Calculated properties

compound & symmetry & case & theory & remark & highest phonon wavenumber at q = 0 (without LO–TO splitting) [cm^-1] & observed \\
\hline
rock-salt InP & - & - & r²SCAN & without LO-TO splitting & 159 & InP (zinc blende, F-43m): highest zone-centre phonon = 305 cm⁻¹ (single crystal, 300 K, Raman scattering) \\
CdSn3S4 & P4/mmm & - & GGA-PBEsol & without LO-TO splitting & 237 & - \\
Sn2SiS2Se4 & P3m1, #156 & at 1 GPa & r2SCAN+D3(BJ) & without LO-TO splitting & 457 & - \\
CdAlSbS & R3m, #160 & - & GGA-PBEsol & without LO-TO splitting & 406 & - \\
LaYSb2B2N2 & P4mm, #99 & - & PET-OMat-S (machine-learned potential) & without LO-TO splitting & 1512 & - \\
CsAg2TlCl4 & P2/m & on the lattice of CsK2TlCl4 & GGA-PBEsol & without LO-TO splitting & 288 & - \\
ScIn2AlN4 & R-3m, #166 & - & GGA-PBEsol & without LO-TO splitting & 635 & - \\
BaTiAs2O8 & P-3m1, #164 & - & r²SCAN & without LO-TO splitting & 1003 & - \\